Computed values

According to PBEsol, rhombohedral Al1 Ga1 In2 Sb4 (R3m) has a cell volume per atom of 31.8 Å3/atom.

At the PBE+D3(BJ) level, Si2CGe (P3m1) shows a cell volume per atom of 15.1 Å3/atom.

At the PBEsol level, trigonal B1 Ga1 P2 (P3m1) shows a cell volume per atom of 15.6 Å3/atom.

According to r2SCAN, CsCl-type CsAu has a cell volume per atom of 39.3 Å3/atom. Measurements on it find a volume of 38.71 Å³/atom (diffraction).

At the PBEsol level, rhombohedral Cd3 Ga1 In1 O6 (R3m) (at a pressure of 10 GPa) shows a cell volume per atom of 13.3 Å3/atom.

According to PBEsol, orthorhombic Hf2 Nb1 O8 Zr1 (Pmm2) (+1.2% [001] uniaxial strain) has a cell volume per atom of 10.8 Å3/atom.

According to SevenNet-l3i5 (machine-learned potential), rhombohedral Al1 Cr2 Sn1 Ti4 (R-3m) has a cell volume per atom of 15.8 Å3/atom.

At the PBEsol level, orthorhombic In1 S6 Sr2 V1 (Pmm2) (at a pressure of 4 GPa) shows a cell volume per atom of 22.1 Å3/atom.

According to PBEsol, tetragonal Ca2 Ge2 Mg1 Pb1 (P-4m2) (100% unlike-species pairs, P-4m2 ordering) has a cell volume per atom of 27.1 Å3/atom.

According to MACE-MPA-0 (machine-learned potential), BiAlO3 (R-3c) has a cell volume per atom of 11.2 Å3/atom.

At the SevenNet-l3i5 (machine-learned potential) level, PbSi5Ge6 (C2) shows a cell volume per atom of 23.3 Å3/atom.

At the PW91 level, orthorhombic Al1 As1 Ga1 Sb3 (Imm2) shows a cell volume per atom of 31.3 Å3/atom.